Calculated properties

Q: What does r²SCAN give for Sc$_{7}$Pd$_{3}$H$_{5}$ (P6$_{3}$mc, #186) (remark: the magnetic order is undecided)?
A: The magnetic moment is 0.08 μB/atom.

Task: estimate the DFT (HSE06) result for MgFeVO$_{4}$ (Imma, #74) (start: HSE06).
Answer: band gap of the HSE06 run from which G0W0 starts 2.12 eV

Q: What does r2SCAN+U give for SrAcFePaO$_{6}$ (Pc, #7) (remark: the magnetic order is undecided)?
A: The magnetic moment is 0.00 μB/atom.

Task: estimate the HSEsol result for In$_{4}$C$_{4}$PH$_{12}$ClF$_{12}$ (F-43m, #216).
Answer: calculated least direct gap 0.69 eV, calculated band gap with spin-orbit coupling 0.56 eV, density 3.68 g/cm³ and energy above competing phases 68 meV/atom

Task: estimate the r2SCAN+rVV10 result for Fe$_{4}$CoNiPd$_{2}$Al$_{8}$ (I4/mmm, #139).
Answer: volume 12.5 Å³/atom

Q: What does r2SCAN+rVV10 give for Bi$_{2}$MnSnS$_{6}$ (Pnnm, #58)?
A: The largest atomic moment is 4.14 μB, the magnetisation is 0.00 T, the size of the spin polarisation at Fermi level is 0.00 % and the lead of parallel spins over the best other order is -33 meV per magnetic atom.

Task: estimate the r²SCAN result for ScRuSn2 (Pbam).
Answer: density 7.98 g/cm³, energy above competing phases 17 meV/atom, cohesive energy 4.69 eV/atom and states at Fermi level 0.52 per eV per atom

Task: estimate the r2SCAN+rVV10 result for Pt$_{2}$IrTe$_{6}$ (P-3m1, #164) (ISPIN = 1).
Answer: formation energy -0.40 eV/atom

Task: estimate the r²SCAN result for Zr$_{2}$W$_{3}$B$_{3}$ (Cmcm, #63).
Answer: density 12.12 g/cm³, energy above competing phases 157 meV/atom, cohesive energy 7.20 eV/atom and states at Fermi level 0.26 per eV per atom

Task: estimate the HSE result for MgZn$_{3}$S$_{4}$ (R-3m, #166).
Answer: calculated least direct gap 1.60 eV
When Zn0.75Mg0.25S (alloy, P63mc) is measured, the band gap is 3.95 eV (film, 300 K, optical transmission).

Task: estimate the r2SCAN+rVV10 result for W$_{2}$Au$_{3}$P$_{5}$ (Pmn2$_{1}$, #31).
Answer: formation energy -0.09 eV/atom

Task: estimate the r²SCAN result for La$_{2}$MnIrN$_{4}$ (I4$_{1}$/acd, #142).
Answer: largest atomic moment 1.93 μB, magnetisation 0.00 T, size of the spin polarisation at Fermi level 0.00 % and lead of parallel spins over the best other order -11 meV per magnetic atom

Q: What does HSE give for MnO (P4$_{2}$/mnm, #136)?
A: The calculated band gap is 1.93 eV.
Experimentally, MnO (manganosite, Fm-3m) has a band gap of 3.6 eV.

Q: What does r²SCAN give for Sr$_{2}$CuTaO$_{6}$ (Fm-3m, #225)?
A: The density is 7.02 g/cm³, the energy above competing phases is 29 meV/atom and the cohesive energy is 5.88 eV/atom.

Q: What does r²SCAN give for the (101) surface of MgHfTa2N4 (Pmma)?
A: The surface energy is 2.41 J/m2.

Task: estimate the r²SCAN result for LiBiO$_{3}$ (R-3, #148).
Answer: shear modulus 21 GPa and Young's modulus 56 GPa

Task: estimate the r²SCAN result for TiIn$_{2}$C (P4/mmm, #123).
Answer: density 5.38 g/cm³, energy above competing phases 1129 meV/atom, cohesive energy 3.64 eV/atom and states at Fermi level 0.45 per eV per atom

Q: What does r²SCAN give for CuIn$_{2}$Si$_{2}$N$_{5}$ (Pbcn, #60)?
A: The volume is 12.4 Å³/atom.

Q: What does derived from G₀W₀@HSE06 give for Na2CdOF2 (I4/mmm)?
A: The widening of HSE06's gap by G0W0 is 1.03 eV.

Q: What does r²SCAN give for W$_{2}$MoN$_{5}$ (Cmcm, #63)?
A: The density is 9.24 g/cm³, the cohesive energy is 6.01 eV/atom and the states at Fermi level is 0.30 per eV per atom.

Q: What does r²SCAN give for AgNOF4 (I4/m)?
A: The formation energy is -0.93 eV/atom.

Task: estimate the r²SCAN result for ScWGe2 (Pnnm, No. 58).
Answer: density 8.96 g/cm³, energy above competing phases 42 meV/atom, cohesive energy 5.34 eV/atom and states at Fermi level 0.32 per eV per atom

Q: What does r²SCAN give for Ca$_{3}$Zr$_{4}$As$_{3}$ (P4/nbm, #125) (remark: the magnetic order is undecided)?
A: The magnetic moment is 0.04 μB/atom.

Task: estimate the r²SCAN result for InGa(BO$_{3}$)$_{2}$ (R-3, #148).
Answer: bulk modulus 194 GPa